Task: estimate the MACE-MPA-0 (machine-learned potential) result for CuPt-ordered In0.5Ga0.5As [#160].
Answer: V/N 26.8 A^3/atom

Task: estimate the PET-OMAD-S (machine-learned potential) result for In3Ga2P4As [#160].
Answer: V/N 23.8 A^3/atom

Q: What does AM05 give for La2BiAlO6 [#148]?
A: The V/N is 13.8 A^3/atom.

Task: estimate the PET-MAD-S 1.6 (machine-learned potential) result for Ti2ZrNbGe2Si6 [#21].
Answer: V/N 15.2 A^3/atom

Q: What does SevenNet-0 (machine-learned potential) give for TiV3O8 [#71]?
A: The V/N is 10.4 A^3/atom.

Task: estimate the PBE result for In2O3 [#12].
Answer: V/N 14.4 A^3/atom
As measured, In2O3 (R-3c) has a volume of 12.61 Å³/atom (diffraction).

Q: What does PBE give for alpha-CdSO4?
A: The V/N is 13.0 A^3/atom.
As measured, it has a volume of 12.12 Å³/atom (diffraction).

Task: estimate the MACE-MPA-0 (machine-learned potential) result for ordered ZnTe0.75Se0.25 [#215].
Answer: V/N 28.3 A^3/atom

Task: estimate the PBEsol result for In3GaAsP3 [Pm].
Answer: V/N 24.7 A^3/atom

Task: estimate the PET-MAD-S 1.6 (machine-learned potential) result for TaTe4 [#124].
Answer: V/N 30.3 A^3/atom
Experiment gives TaTe4 (P4cc) a volume of 28.89 Å³/atom (diffraction).

Q: What does PBE give for CaCuP [#194]?
A: The V/N is 18.8 A^3/atom.

Q: What does PET-OMAD-S (machine-learned potential) give for In3NPSb [#156]?
A: The V/N is 24.4 A^3/atom.